First-principles data

Within PBEsol, cubic LaPb3 (Pm-3m) is found to have a theoretical density of 10.86 g/cm^3, a nearest-neighbor distance averaged over all atoms of 3.451 Å, a lattice parameter a of 4.881 Å and a ⟨d⟩ from the Pb site to its 12 NNs of 3.451 Å. Measurements on LaPb3 (Pm-3m) find a = 4.903 Å (ordered Cu3Au type).
hexagonal AlCu (P-6m2) was studied in r2SCAN, where its volume equals 13.3 Å^3/atom. As measured, AlCu (C2/m) has a volume of 14.03 Å³/atom (diffraction).
Within PBE, NaCl-type mercuric sulfide (remark: doubtful: it includes the strain energy of another functional's geometry) is found to have an energy difference ΔE with respect to the P3221 phase of 151.3 meV atom⁻¹.
Within PBEsol, moissanite-6H (carborundum) ((0001) in-plane biaxial strain of +2%) is found to have a volume of 10.7 Å^3/atom. Experiment gives unstrained SiC (6-layer polytype, P63mc) a volume of 10.36 Å³/atom (diffraction).